Computed values

BGaIn2P4 (Pmm2, orthorhombic) | WC | computed bandgap: 0.51 eV
AlGa2N3 (P3m1, trigonal) | rSCAN | computed bandgap: 2.95 eV; vs lab value: AlGa2N3 (alloy, P63mc): band gap 4.09 eV (film, photoluminescence peak)
BrIS2Ta (P-1, triclinic) | DD-PBE0+SOC | computed bandgap: 2.51 eV
O4Pb2Ta (I4/mmm, tetragonal), P = 2 GPa | LDA | computed bandgap: 0.00 eV
C54 Al2Ru, -0.5% biaxial strain parallel to (100) | LDA (remark: doubtful: the gap is so narrow that the bands may be crossed or inverted) | computed bandgap: 0.10 eV; vs lab value: unstrained Al2Ru (Fddd): band gap 0.3 eV (polycrystal, 95% dense, Arrhenius fit of resistivity above 500 K)
Ba4SnGeSeS7 (P1) | HISS | computed bandgap: 3.76 eV
9R-zinc sulfide | evGW@r2SCAN | computed bandgap: 4.09 eV; vs lab value: ZnS (sphalerite, F-43m): band gap 3.6 eV (at Γ)
hydrogen (H) (I4/mmm, tetragonal), P = 1 GPa | HSE06+D3 (remark: doubtful: two programs disagree under rVV10) | computed bandgap: 9.94 eV; vs lab value: H2 (solid, P63/mmc) at ambient pressure: band gap 15.0 eV (solid molecular hydrogen)
AlB2-type zirconium diboride, +6.75% [11-20]/[1-100] shear strain | PBEsol | computed bandgap: 0.00 eV
AgGeTi6 (P-6m2, hexagonal), fixed Ti6AgSn cell | HSE06 | computed bandgap: 0.00 eV
BiI6InRb2 (R3, rhombohedral), P = 4 GPa | r2SCAN | computed bandgap: 1.37 eV
tin sesquioxide (Sn2O3) (C2/m, monoclinic), -1% biaxial strain parallel to (001) | HSE06+D3(BJ) | computed bandgap: 1.87 eV
orthorhombic cesium lead bromide, -1.6% strain applied along the [010] axis | DD-r2SCANH | computed bandgap: 4.87 eV
CaP2Ru2 (Fmmm, orthorhombic) | HSE06 | computed bandgap: 0.00 eV
CN3Ta4 (Pm, monoclinic) | HISS+SOC | computed bandgap: 0.00 eV
Mo4W5 (P-3m1, trigonal) | AM05 | computed bandgap: 0.00 eV